Simulation summary

r²SCAN predicts that Cr incorporated on the Mn sublattice in TiW2Mn (space group F-43m) (on 1 of 8 sublattice sites) has a density of states within about 0.4 eV of the Fermi energy of 0.682 states/eV per atom.
GGA-PBEsol gives K2Li2HfSe4 (space group C2/m) a G_VRH of 21.18 GPa, an E_Hill of 52.56 GPa, a Poisson's ratio (Voigt–Reuss–Hill average) of 0.241, a longitudinal wave velocity of the polycrystalline aggregate of 3.673 km/s and a transverse acoustic velocity vT in polycrystalline form of 2.145 km/s.
HSE predicts that a (100)-oriented surface of AgCl (space group P42/mnm) (10.6-Å-thick slab) has a computed smallest direct gap of 2.696 eV. When bulk AgCl (Fm-3m) is measured, the smallest direct gap is 5.1 eV (roughly, at an unstated temperature, from the absorption edge).
GGA-PBEsol predicts that a (11-20)-oriented surface of Fe3Co2Ni2 (space group R3m) (4.9-Å-thick slab) has a net magnetic moment μ of 1.9 Bohr magnetons per atom.